Calculated properties

- tetragonal sodium hexafluorotantalate [No. 132]: DFT-PBEsol (remark: doubtful) electron effective mass 6.36 mₑ
- monoclinic YCuS2 [No. 12]: DFT-PBEsol V/N 19.7 Å3/atom [experimental value: YCuS2 (Pnma): volume 21.06 Å³/atom (diffraction)]
- Mo4GeC2P [P-6m2]: SCAN+rVV10 computed band gap Eg 0.00 eV
- orthorhombic silicon(IV) sulfide: HSE06+D3 largest Si–ligand distance in the first coordination shell 2.126 Å
- monoclinic ordered InTe0.25S0.75 [No. 12], Cm site ordering, fraction of unlike pairs = 50%: DFT-PBEsol (remark: doubtful: it relaxed to a cell whose proportions differ from the given one's by over 8%) electron effective mass 0.30 mₑ
- MnCo3Pd [Imm2], -1.2% biaxial strain in the (010) plane: hybrid DFT (HSE06) net magnetization 1.98 Bohr magnetons per atom
- tetragonal Pd2CuIn [No. 123]: hybrid DFT (HSE06) E_form -0.57 eV atom⁻¹
- hexagonal Mo3NbSe8 [No. 187]: HSE06+D3(BJ) computed band gap Eg 0.00 eV